With LDA, we obtain for intermetallic CsAu (space group #225) a volume of 39.4 A^3/atom. Measurements on CsAu (Pm-3m) find a volume of 38.71 Å³/atom (diffraction).
With HSE, we obtain for PbGe2S2Se (space group #36) a wavenumber of the lowest-lying optical phonon at the Brillouin zone centre (negative if imaginary) of 33.00 cm^-1.
With GGA-PBEsol, we obtain for AlGaIn2Sb3P (space group #1) a volume of 29.0 A^3/atom.
Calculations on Y2TeSeF2 (space group #12) with r2SCAN+D3(BJ)-ATM (remark: doubtful) yield a static dielectric constant of 17.4.
With GGA-PBEsol, we obtain for Ca4Si2Se7S (space group Pm) a bulk modulus K of 38 GPa.
Calculations on Sr4SeTeS2 (space group #65) with HISS+SOC yield a computed band gap of 2.98 eV.
Calculations on Zn2Ca2SiGe (space group #12) with HSE yield a volume of 21.7 A^3/atom.
With SevenNet-0 (machine-learned potential), we obtain for ordered Zr0.5Ti0.5Fe2 (space group #216) a ΔHf of -0.35 eV atom⁻¹.